Formula	Symmetry	System	Theory	Result	experiment
KBBF (Be₂KBO₃F₂)	-	-0.75% biaxial strain in the (0001) plane	GGA-PBE	lattice constant a 4.425 Å; lattice constant c 19.65 Å; density 2.301 g/cm³; mean distance to the nearest neighbour 1.609 Å; shortest distance from Be to its first shell of neighbours 1.547 Å; longest distance from Be to its first shell of neighbours 1.636 Å	unstrained Be2KBO3F2 (R32 layered structure): a = 4.429 Å (300 K, synchrotron powder XRD); unstrained Be2KBO3F2 (R32): density = 2.4 g/cm³ (single crystal)
NbTiSr₂O₆	P4/mmm, tetragonal	-1.2% uniaxial strain along [001]	GGA-PBEsol	lattice constant a 3.973 Å; lattice constant c 7.821 Å; density 5.541 g/cm³; mean distance to the nearest neighbour 2.115 Å; shortest distance from Nb to its first shell of neighbours 1.971 Å; longest distance from Nb to its first shell of neighbours 1.987 Å	-
Ba2ZrTiO6	Fm-3m	at 15 GPa	GGA-PBE	lattice constant a 8.042 Å; density 6.509 g/cm³; mean distance to the nearest neighbour 2.142 Å; shortest distance from Ti to its first shell of neighbours 1.952 Å; longest distance from Ti to its first shell of neighbours 1.952 Å; change in volume -7.732 %	-
SnTiSi₂O₈	P3, trigonal	P3 order with 25% unlike pairs	GGA-PBE	lattice constant a 5.338 Å; lattice constant c 9.492 Å; density 2.486 g/cm³; mean distance to the nearest neighbour 1.712 Å	-
Ge3SiO8	C2/m	+0.75% uniaxial strain along [100]	GGA-PBEsol	lattice constant a 8.790 Å; lattice constant b 5.665 Å; lattice constant c 4.362 Å; density 5.717 g/cm³; mean distance to the nearest neighbour 1.828 Å; shortest distance from O to its first shell of neighbours 1.786 Å	-
ordered Mg₀.₇₅Zn₀.₂₅O	Cmmm, orthorhombic	-	GGA-PBE	lattice constant a 6.037 Å; lattice constant b 8.543 Å; lattice constant c 3.024 Å; density 4.308 g/cm³; mean distance to the nearest neighbour 2.124 Å	-
V₄CaO₇	C2/c, monoclinic	-	PBE+U	lattice constant a 14.28 Å; lattice constant b 9.750 Å; lattice constant c 5.618 Å; β of the conventional cell 110.6 °	-
GeSiO4	P21212	-	GGA-PBEsol	lattice constant a 4.198 Å; lattice constant b 4.645 Å; lattice constant c 5.205 Å; density 5.389 g/cm³; mean distance to the nearest neighbour 1.807 Å	-
PbCu₂NP	P4/mmm, tetragonal	at 6 GPa	GGA-PBE	lattice constant a 3.856 Å; lattice constant c 5.154 Å; density 8.217 g/cm³; mean distance to the nearest neighbour 2.218 Å; shortest distance from Cu to its first shell of neighbours 1.928 Å; longest distance from Cu to its first shell of neighbours 1.928 Å	-
α-lithia	-	-1% biaxial strain in the (111) plane	r²SCAN	lattice constant a 4.547 Å; density 2.111 g/cm³; mean distance to the nearest neighbour 1.964 Å; shortest distance from O to its first shell of neighbours 1.964 Å; longest distance from O to its first shell of neighbours 1.985 Å; strain normal to the (111) plane 0.895 %	unstrained Li2O (Fm-3m): density = 2.02 g/cm³; unstrained Li2O (fluorite, Fm-3m): a = 4.62 Å (X-ray diffraction)
Ti2AlSe4	Fd-3m	at 9 GPa	GGA-PBEsol	lattice constant a 10.25 Å; density 5.415 g/cm³; mean distance to the nearest neighbour 2.362 Å; mean distance from the Se site to its first shell of neighbours 2.301 Å	-
Pt2RuNiSi4	Pm	at 12 GPa	GGA-PBE	lattice constant a 5.468 Å; lattice constant b 3.212 Å; lattice constant c 6.102 Å; density 10.26 g/cm³; mean distance to the nearest neighbour 2.366 Å	-
Al₂BiLuO₆	P4/mmm, tetragonal	at 10 GPa	GGA-PBE	lattice constant a 5.208 Å; lattice constant c 3.672 Å; density 8.902 g/cm³; mean distance to the nearest neighbour 1.988 Å; shortest distance from O to its first shell of neighbours 1.836 Å; longest distance from O to its first shell of neighbours 1.842 Å	-
6H-zinc(II) sulfide	P6₃mc, hexagonal	-1.6% biaxial strain in the (0001) plane	GGA-PBEsol	lattice constant a 3.727 Å; lattice constant c 18.78 Å; density 4.298 g/cm³; mean distance to the nearest neighbour 2.301 Å; shortest distance from Zn to its first shell of neighbours 2.301 Å; longest distance from Zn to its first shell of neighbours 2.316 Å	unstrained ZnS (6H, P63mc): a = 3.82, c = 18.71 Å, density = 4.099 g/cm³
FeLi₅F₈	Cmmm, orthorhombic	-	PBE+U	lattice constant a 5.825 Å; lattice constant b 8.388 Å; lattice constant c 5.978 Å	-
SnSSe	C2/m, monoclinic	+2% uniaxial strain along [010]	PBE+D3(BJ)	lattice constant a 13.37 Å; lattice constant b 3.827 Å; lattice constant c 6.453 Å; density 5.242 g/cm³; mean distance to the nearest neighbour 2.628 Å; shortest distance from Se to its first shell of neighbours 2.694 Å	-